{"compound": "Ce2 Hf1 N2 S2", "space_group": "I4/mmm, No. 139", "method": "rMS-RPBEl", "remark": "doubtful: it includes the strain energy of another functional's geometry", "E_form [eV atom⁻¹]": -1.69}
{"compound": "As4 Ca3 Sb2 Sr3", "space_group": "P-62m, No. 189", "method": "PET-OMAD-S+D3(BJ) (machine-learned potential)", "E_form [eV atom⁻¹]": -1.07}
{"compound": "HfSn2SiO8", "space_group": "Pmm2", "method": "SevenNet-0 (machine-learned potential)", "E_form [eV atom⁻¹]": -2.28}
{"compound": "Na1 O5 P1 Zr1", "space_group": "C2/c, No. 15", "method": "SevenNet-0+D3(BJ) (machine-learned potential)", "E_form [eV atom⁻¹]": -2.76}
{"compound": "B1 Ga1 V2", "space_group": "P63/mmc, No. 194", "method": "DFT (PBEsol)", "E_form [eV atom⁻¹]": -0.40}
{"compound": "VTi2S2Se4", "space_group": "P3m1", "method": "DFT (LDA)", "remark": "doubtful: it includes the strain energy of another functional's geometry", "E_form [eV atom⁻¹]": -1.02}
{"compound": "Cu1 O1 P1 Th1", "space_group": "P4/nmm, No. 129", "method": "DFT (r2SCAN)", "E_form [eV atom⁻¹]": -2.21}
{"compound": "Al4 Cr3 Fe1", "space_group": "P4/mmm, No. 123", "method": "mBEEF", "remark": "not the ground state", "E_form [eV atom⁻¹]": -0.20}
{"compound": "Ag1 In1 Sn1", "space_group": "F-43m, No. 216", "method": "RPA@r2SCAN", "E_form [eV atom⁻¹]": 0.04}
{"compound": "In2 S1 Si1 Te2", "space_group": "P3m1, No. 156", "method": "DFT (PBEsol)", "remark": "doubtful: it relaxed to a cell whose proportions differ from the given one's by over 8%", "E_form [eV atom⁻¹]": -0.15}
{"compound": "Pt1 Ta1", "space_group": "Pm-3m, No. 221", "method": "RPA@PBEsol", "remark": "doubtful: it includes the strain energy of another functional's geometry", "E_form [eV atom⁻¹]": -0.31}
{"compound": "K2AcBiTe4", "space_group": "P2/m", "method": "r2SCAN-L", "remark": "doubtful: it includes the strain energy of another functional's geometry", "E_form [eV atom⁻¹]": -1.20}
{"compound": "O6 Os1 Rh1 Sr2", "space_group": "R-3, No. 148", "method": "DFT (PBEsol)", "E_form [eV atom⁻¹]": -1.82}
{"compound": "F6 Mg1 Mn1", "space_group": "P312, No. 149", "method": "hybrid DFT (HSE06)", "remark": "doubtful: it includes the strain energy of another functional's geometry", "E_form [eV atom⁻¹]": -2.87}
{"compound": "Co6 Mn1 Mo1", "space_group": "P-6m2, No. 187", "method": "hybrid DFT (HSE06)", "remark": "doubtful", "E_form [eV atom⁻¹]": 0.09}
{"compound": "YPt2Al", "space_group": "P63/mmc", "method": "BLYP", "E_form [eV atom⁻¹]": -1.31}
{"compound": "Zr4B3C", "space_group": "Pm-3m", "method": "MS2", "remark": "doubtful: it includes the strain energy of another functional's geometry", "E_form [eV atom⁻¹]": -0.50}
{"compound": "C1 In1 Nb1 Ta1", "space_group": "P-3m1, No. 164", "method": "r2SCAN+SOC", "E_form [eV atom⁻¹]": -0.53}
{"compound": "Cl3 Cu1 I1 Ni1", "space_group": "P1, No. 1", "method": "DFT (r2SCAN)", "remark": "not the ground state; doubtful: it includes the strain energy of another functional's geometry", "E_form [eV atom⁻¹]": -0.62}
{"compound": "Co2 Sn1 Zr2", "space_group": "P4/mbm, No. 127", "method": "TPSS", "remark": "doubtful: it includes the strain energy of another functional's geometry", "E_form [eV atom⁻¹]": -0.46}
{"compound": "Ag1 Al1 Ir1 Ta1", "space_group": "F-43m, No. 216", "method": "DFT (LDA)", "E_form [eV atom⁻¹]": -0.29}
{"compound": "Ca1 Co1 Ni1 Si2", "space_group": "I-4m2, No. 119", "method": "optPBE-vdW", "E_form [eV atom⁻¹]": -0.60}
{"compound": "BiTe (bismuth monotelluride)", "space_group": "F-43m, No. 216", "observed": "BiTe (P-3m1): formation enthalpy -34 kJ/mol, or -0.1762 eV/atom (298 K, EMF of concentration cells)", "method": "rSCAN", "E_form [eV atom⁻¹]": 0.24}
{"compound": "Fe2 Ni2 Pt3", "space_group": "Cm, No. 8", "method": "optPBE-vdW", "remark": "doubtful: it includes the strain energy of another functional's geometry", "E_form [eV atom⁻¹]": -0.09}
{"compound": "C1 F1 N1", "space_group": "I4mm, No. 107", "method": "HSE06+D3(BJ)", "remark": "doubtful: it includes the strain energy of another functional's geometry", "E_form [eV atom⁻¹]": -0.03}
{"compound": "Hf2 Mo1 Pt1", "space_group": "P4/mmm, No. 123", "method": "DFT (LDA)", "E_form [eV atom⁻¹]": -0.64}
{"compound": "Cd1 O6 Sn2 Zn3", "space_group": "P4mm, No. 99", "method": "hybrid DFT (HSE06)", "remark": "doubtful: it includes the strain energy of another functional's geometry", "E_form [eV atom⁻¹]": -1.02}
{"compound": "I1 La1 Ni1 O6", "space_group": "P312, No. 149", "method": "DFT (PBEsol)", "E_form [eV atom⁻¹]": -1.46}
{"compound": "Ga1 Mn2 N1 Pd1", "space_group": "P4/mmm, No. 123", "method": "MS-PBEl", "remark": "not the ground state; doubtful: it relaxed to a cell whose proportions differ from the given one's by over 8%", "E_form [eV atom⁻¹]": -0.21}
{"compound": "Br1 O6 Rh1 Sr1", "space_group": "P312, No. 149", "method": "DFT (PBEsol)", "remark": "doubtful: two programs disagree under PBEsol", "E_form [eV atom⁻¹]": -0.89}
{"compound": "SnNbPt2Se8", "space_group": "P2/m", "method": "r2SCAN+rVV10", "E_form [eV atom⁻¹]": -0.50}
{"compound": "Co1 Mn5", "space_group": "Cmmm, No. 65", "method": "PET-OMat-S (machine-learned potential)", "E_form [eV atom⁻¹]": -0.04}